| Crystal | Space group | Case | Theory | Remark | Calculated electronic band gap [eV] | experiment |
|---|---|---|---|---|---|---|
| Sc4InN5 | Immm | - | r2SCAN+rVV10 | - | 0.98 | - |
| In3PAsSb | Cm | -3.6% biaxial strain in the (001) plane | PBE | - | 0.00 | - |
| hexagonal lanthanum sesquioxide | No. 164 | - | PBE | - | 3.86 | band gap = 6.0 eV (indirect, approximate) |
| In2SbBi | No. 99 | P = 3 GPa | LDA | - | 0.00 | - |
| InGaAlN3 | P3m1 | - | HSE06@PBE | - | 1.87 | - |
| lead cadmium selenide (PbCd2Se3) | No. 164 | - | HSE06 | - | 0.73 | - |
| MnVNP | No. 9 | biaxially strained by +0.8% in the (001) plane | r2SCAN | - | 0.00 | - |
| InGa6AlN8 | P-42m | - | revPBE | - | 1.55 | - |
| ordered Sn0.5Ge2.5N4 | No. 166 | - | PBE | - | 1.38 | - |
| tin bismuth telluride (SnBi2Te4) | No. 119 | uniaxial [001] strain of +1%, laterally clamped | HSEsol | - | 0.00 | - |
| zinc-blende cadmium monosulfide | - | - | PBEsol+U | - | 0.91 | band gap = 2.5 eV |
| GeSc2TiO6 | No. 146 | biaxially strained by +1% in the (0001) plane | PBEsol | - | 1.69 | - |
| molybdenum tin sulfide (Mo3SnS8) | No. 44 | +2.25% (010) biaxial strain, out-of-plane dimension fixed | GFN1-xTB (tight binding) | - | 0.00 | - |
| Sr2Pd2In | C2/c | +0.8% uniaxial strain along [001] | r2SCAN | - | 0.00 | - |
| BiSb3Se3Te3 | - | freestanding sheet | HSE06@PBE | - | 1.28 | - |
| B6N5P | No. 8 | - | HSE06@PBE | - | 2.32 | - |
| Ag2S (disilver sulfide) | No. 63 | - | PBE0 | - | 2.50 | Ag2S (α, monoclinic): band gap = 1.0 eV (298 K, approximate value) |
| Sc2Ge2Te5 | No. 164 | biaxially strained by -0.5% in the (11-20) plane | HSE06 | - | 1.07 | - |
| CuPt-ordered In0.5Ga0.5As | No. 160 | biaxially strained by +2.4% in the (0001) plane | LDA | doubtful: the gap is so narrow that the bands may be crossed or inverted | 0.10 | In0.5Ga0.5As (alloy, F-43m): band gap = 0.72 eV (polycrystal, 300 K, direct, n = 5e16 to 2.5e18 cm-3, photoconductivity) |
| Ga3PAs2 | No. 156 | - | LDA | - | 0.79 | - |
| Ba2FeTaO6 | P4/mmm | no spin | r2SCAN | - | 0.00 | - |
| BiSbS2I2 | Pmn21 | +1% uniaxial strain along [100] | r2SCAN+rVV10 | - | 1.82 | - |
| InSe (indium(II) selenide) | No. 186 | - | LDA | - | 0.00 | InSe (phase not stated): band gap = 1.19 eV (single crystal, 293 K) |
| palladium nickel germanide (Pd5NiGe3) | No. 38 | uniaxial [010] strain of +3.6%, laterally clamped | PBE | - | 0.00 | - |
| intermetallic AgIn | No. 156 | uniaxial strain ε = -0.8% along [0001] | PBE | - | 0.00 | - |
| BaBrI | No. 216 | P = 4 GPa | GW (G0W0@LDA) | - | 5.72 | BaBrI (Pnma) at ambient pressure: optical gap = 5.3 eV (78 K) |
| InGaO2 | - | sheet | HSE06@PBE | - | 1.40 | - |
| MgTe (magnesium telluride) | No. 225 | uniaxial strain ε = +1% along [111] | LDA (VWN) | - | 0.33 | unstrained MgTe (phase not stated): band gap = 3.6 eV |
| PbCaVO4 | I4mm | - | PBE | - | 0.00 | - |
| WO3 (tungstia) | No. 129 | - | LDA | - | 0.38 | WO3 (phase not stated): band gap = 2.7 eV (indirect, approximate) |
| polar orthorhombic hafnium(IV) oxide | No. 29 | uniaxial strain ε = +1% along [100] | GW (G0W0@PBE) | doubtful: the k-points may have missed a band edge, or a crossing of bands | 5.97 | unstrained HfO2 (phase not stated): band gap = 5.8 eV (approximate value) |
| InSbTe3 | No. 2 | - | LDA | - | 0.00 | - |